Simulation summary

FeSbAs (Pmn21) by r²SCAN → max. atomic moment 1.89 μ_B, Fermi-level spin polarization magnitude 0.0 %
CsNbMo₂S₆ (P-62m, no. 189) by r²SCAN+rVV10 → crystallographic density Dx 4.19 g/cm^3, formation energy with respect to competing phases -77 meV per atom, cohesive energy Ec 5.06 eV atom⁻¹
YFeCo4 (P-6m2) by r²SCAN → net magnetization 1.5 μ_B/atom
MgTa₂Ni₉ (R-3m, no. 166) by r²SCAN → crystallographic density Dx 10.68 g/cm^3, cohesive energy Ec 5.22 eV atom⁻¹, electronic density of states at the Fermi level N(EF) 0.255 per eV per atom
UPtIn (P-62m, no. 189) by r²SCAN → E_f -0.7 eV atom⁻¹
Y2MnFe3 (R-3m) by r²SCAN → net magnetization 0.0 μ_B/atom
KInSe₂ (I-42d, no. 122) by r²SCANh → volume 33 Å^3/atom [observed: KInSe2 (C2/c): volume 31.17 Å³/atom (diffraction)]
W₂NiIr₄Ga (P4/mmm, no. 123) by r²SCAN → bulk modulus B 297 GPa
orthorhombic LiMgN by HSE06 → calculated smallest direct gap 3.48 eV [observed: LiMgN (alloy, Fm-3m): band gap 3.2 eV (photoacoustic spectroscopy)]
PdCl3 (P3112) by HSE06 → calculated smallest direct gap 1.49 eV
YNi₂Ge₂ (I4/mmm, no. 139) by GGA-PBE → calculated VBM–CBM gap 0.0 eV
Ca3Ni5Ga (C2/c) by r²SCAN → crystallographic density Dx 5.69 g/cm^3, formation energy with respect to competing phases 15 meV per atom, cohesive energy Ec 3.82 eV atom⁻¹, electronic density of states at the Fermi level N(EF) 0.41 per eV per atom